Calculated properties

Calculations on the monoclinic Mg5Ga2(0 0 1) surface in #15 (6.8 Å thick film) with PBEsol yield a calculated band gap of 0.00 eV.
With OFR2, we obtain for Ca3ZnAl3Ge2 in P31m a N(E) within ~0.4 eV of E_F of 0.306 states/eV per atom.
With HSE06, we obtain for the cubic MgRhSb(1 1 0) surface in #216 (6.6 Å thick film) a calculated band gap of 0.00 eV.
With MACE-MPA-0 (machine-learned potential), we obtain for the orthorhombic ZrNbSb(1 0 0) surface in #62 (11.0 Å thick film) a γ_surf of 1.85 J m⁻².
When WMoS2Se2 (alloy, P63/mmc) is measured, the optical gap is 1.74 eV (nanostructure, UV-Vis absorbance). Calculations on orthorhombic WMoS2Se2 in #26 with LDA yield a calculated band gap of 0.81 eV.
When bulk FeAsSe (arsenopyrite type, P21/c) is measured, the band gap is 0.6 eV (ceramic, thermal gap, from resistivity at 600-900 K, resistivity vs temperature). Calculations on the arsenopyrite-type FeAsSe(0 1 0) surface (5.8 Å thick film) with HLE16 yield a calculated direct gap E_g,dir of 0.502 eV.
With vdW-DF2, we obtain for a sulfur substitutional on oxygen in monoclinic K2H2MnOF5 in #11 (1 of 4 replaced) (remark: not the ground state; doubtful: it includes the strain energy of another functional's geometry) a substitution energy of 2.73 eV.
Calculations on a bromine substitutional on selenium in tetragonal Ag2AlBSe4 in #82 (1 of 16 replaced) with r2SCAN+D4 yield a calculated largest E_g near the Fermi energy of 1.032 eV and a calculated occupied-unoccupied gap of 0.249 eV.